Computed values

tetragonal Ti$_{2}$FeRh$_{2}$CuAl$_{2}$ in P$\bar{4}$m2 / r²SCAN / cell parameter a: 4.224 angstrom / length of lattice vector c: 6.007 angstrom
KHS in R3m, (11-20) surface, 7.4 Å film / GGA-PBEsol / CBM depth below vacuum: 1.7 eV
rhombohedral SrY$_{4}$Se$_{5}$ in R$\bar{3}$m, neutral vacant Y site (site 1 of 2), 30-site supercell / r²SCAN / electronic DOS in a window of about ±0.4 eV centered on the Fermi energy: 0.340 states/eV per atom
trigonal TlCdCrCl$_{6}$(11$\bar{2}$0) slab in P312, 13.0 Å thin film / HSE12 / computed band gap: 3.5 eV
tetragonal Ti$_{3}$Rh$_{4}$Ni in P4/mmm / r²SCAN / cell parameter a: 4.201 angstrom / length of lattice vector c: 6.387 angstrom / theoretical density: 9.043 g/cm^3 / avg. NN distance r$_{NN}$: 2.623 angstrom / average distance from Ni to its 12 nearest neighbors: 2.771 angstrom
La3CrAlS7 in P63 / r²SCAN+rVV10 / largest on-site spin moment: 3.541 μ_B
hexagonal ScCu$_{2}$Al$_{3}$ in P6/mmm, neutral vacant Cu site, 36-site supercell / r²SCAN / avg. 1NN radial relaxation around the defect (+ outward, − inward): -0.085 angstrom / greatest distance moved by any host atom: 0.100 angstrom
Si3CGe2 in P3m1 / GGA-PBEsol / cell volume per atom: 17 Å^3/atom
cubic Nb$_{3}$Zn in Pm$\bar{3}$n, neutral C at an interstitial site, 32-site supercell / r²SCAN / greatest distance moved by any host atom: 0.519 angstrom
tetragonal ordered FeIr$_{2}$Ga$_{0.5}$Al$_{0.5}$ in P4/mmm, neutral antisite Ga on the Ir sublattice, 32-site supercell / r²SCAN / electronic DOS in a window of about ±0.4 eV centered on the Fermi energy: 0.570 states/eV per atom / spin polarisation of the electronic states near the Fermi level: -44.74 % / total spin magnetic moment of the cell: 35.21 μ_B / largest on-site spin moment: 3.434 μ_B
tetragonal ordered Sr$_{0.5}$Ca$_{0.5}$Mg$_{2}$Ag$_{4}$ in P4/mmm / r²SCAN+D4 (remark: doubtful: it includes the strain energy of another functional's geometry) / mixing energy relative to CaMg$_{2}$Ag$_{4}$ and SrMg$_{2}$Ag$_{4}$ in the I4/mmm structure: 1.656 meV/atom
K2HOBr in P21/m, (010) surface, 8.4 Å film / HISS / IP: 6.7 eV
monoclinic Ga$_{2}$Te$_{2}$S$_{3}$ in C2/m / r²SCAN+D3(BJ) (remark: doubtful: the cell and its end members may not have kept one structure) / mixing energy relative to Ga$_{2}$Te$_{5}$ and Ga$_{2}$S$_{5}$ in the C2/m structure: -3.803 meV/atom
tetragonal Ti$_{2}$IrGe$_{2}$(1 0 0) slab in P4/mnc, 9.6 Å thin film / HSE03 (remark: doubtful: it includes the strain energy of another functional's geometry) / surface energy σ: 1.6 J/m2
monoclinic Ca$_{3}$Cu$_{2}$Al$_{7}$ in C2/m / v2-sregTM / electronic DOS in a window of about ±0.4 eV centered on the Fermi energy: 0.383 states/eV per atom
monoclinic TiMo$_{3}$Te$_{8}$ in Cm / HSE06 / electronic DOS in a window of about ±0.4 eV centered on the Fermi energy: 0.313 states/eV per atom
V3Cr6Mo3Ge4 in P1 / GGA-PBEsol / electronic DOS in a window of about ±0.4 eV centered on the Fermi energy: 0.625 states/eV per atom / mixing energy relative to Cr$_{3}$Mo$_{3}$Ge$_{2}$ and V$_{3}$Cr$_{3}$Ge$_{2}$ in the R32 structure: -3.944 meV/atom
GdInO3 in P63cm, Y substituting for Gd (site 2 of 2), 1 in 6 / HSE06 / computed largest gap near E$_{F}$: 3.439 eV / computed E$_{gap}$ (HOMO-LUMO): 3.439 eV / total spin magnetic moment of the cell: 35 μ_B / largest on-site spin moment: 6.843 μ_B
cubic Rb$_{2}$NaTlF$_{6}$ in Fm$\bar{3}$m, Pb dopant on a Tl site, 1 out of 4 / GGA-PBEsol (remark: doubtful: the cell isn't fully relaxed) / total spin magnetic moment of the cell: 1 μ_B / largest on-site spin moment: 0.216 μ_B
monoclinic ordered HfS$_{1.2}$Se$_{0.8}$ in C2/m / r²SCAN+rVV10 / computed min. direct gap: 1.179 eV
FeSi-type RuSi, Li dopant on a Ru site, 1 out of 16 / MS1 (remark: doubtful: it includes the strain energy of another functional's geometry) / substitutional energy: 0.7 eV
Zr2InAl in P4/mmm, Zn substituting for Al, 1 in 8 / HSE06 (remark: doubtful: it includes the strain energy of another functional's geometry) / substitutional energy: 0.6 eV
rhombohedral BaTiO3 in R3m / HSEsol / computed largest gap near E$_{F}$: 3.859 eV / computed E$_{gap}$ (HOMO-LUMO): 3.859 eV; vs experiment: BaTiO3 (P4mm): band gap 3.1 eV (powder, diffuse reflectance)
orthorhombic InAl$_{2}$AsSb$_{2}$(1 0 0) slab in Imm2, 10.8 Å thin film / GGA-PBEsol / surface energy σ: 0.6 J/m2
monoclinic Ag$_{2}$ZnIn$_{2}$S$_{5}$(0 1 0) slab in Cm, 4.0 Å thin film / HSE06 / computed min. direct gap: 2.428 eV
monoclinic Nb$_{2}$VCr$_{21}$ in C2/m / r²SCAN (remark: doubtful: the reference from which the result counts may be unsound) / formation energy per atom: 0.3 eV/atom
orthorhombic Ca$_{6}$AgGa$_{5}$(0 1 0) slab in Cmmm, 7.7 Å thin film / HSE06 / computed band gap: 0.0 eV
monoclinic Pb$_{4}$Sn$_{3}$S$_{7}$ in Cm, neutral antisite Sn on the Pb sublattice (site 3 of 4), 42-atom host supercell, chemical potentials taken from the elemental phases / HSE06 (remark: doubtful: it includes the strain energy of another functional's geometry) / E$_{form}$: 0.5 eV
cubic Au$_{3}$VSe$_{4}$ in P$\bar{4}$3m, Cl dopant on a Se site, 1 out of 16 / GGA-PBEsol / total spin magnetic moment of the cell: 1 μ_B / largest on-site spin moment: 0.996 μ_B
LiMnO4 in Cmcm, Cr substituting for Mn, 16.7% Cr / HSE06 / cell parameter a: 5.482 angstrom / b-axis lattice constant: 8.446 angstrom / length of lattice vector c: 6.581 angstrom / average bond length at the dopant site (4 nearest neighbors): 1.632 angstrom / atomic volume change ΔΩ/Ω$_{0}$: 1.325 %
MnPd3Ga2 in P4/mmm, (110) surface, 8.9 Å film / HSE06 / electronic DOS in a window of about ±0.2 eV centered on the Fermi energy: 0.399 states/eV per atom / spin polarisation of the electronic states near the Fermi level: 0.27 % / largest on-site spin moment: 4.545 μ_B
cubic Ga$_{3}$Se$_{4}$ in P$\bar{4}$3m, neutral C at an interstitial site, 28-site supercell / HSE06 / electronic DOS in a window of about ±0.4 eV centered on the Fermi energy: 0.218 states/eV per atom